DFT results

Calculations on Br substituting for Se (Br_Se) (next to 3 Cu) in LiNa2CuSe2 (P-6m2, No. 187) (sublattice concentration 1/18) with DFT (PBEsol) (remark: doubtful) yield a theoretical largest gap near E_F of 0.285 eV. Calculations on a neutral Zn vacancy in CuZn2InSe4 (I-42m) (32-atom cell) with DFT (PBE) yield a theoretical largest gap near E_F of 0.694 eV and a theoretical HOMO-LUMO gap of 0.000 eV. With r2SCANh, we obtain for In substituting for Cd (In_Cd) in CdMgTe2 (P3m1, No. 156) (11.1% In-doped) a theoretical largest gap near E_F of 1.321 eV, a theoretical HOMO-LUMO gap of 0.033 eV, a total spin magnetic moment of the cell of 1 μ_B and a highest spin moment of any atom of 0.173 μ_B. Calculations on a neutral B-site vacancy (V_B) in BP (Imm2, No. 44) (32-atom simulation cell, -1.2% equibiaxial strain parallel to (110)) with HSEsol yield a theoretical largest gap near E_F of 0.652 eV and a theoretical HOMO-LUMO gap of 0.000 eV. As measured, undoped BP (F-43m) has a band gap of 2.1 eV.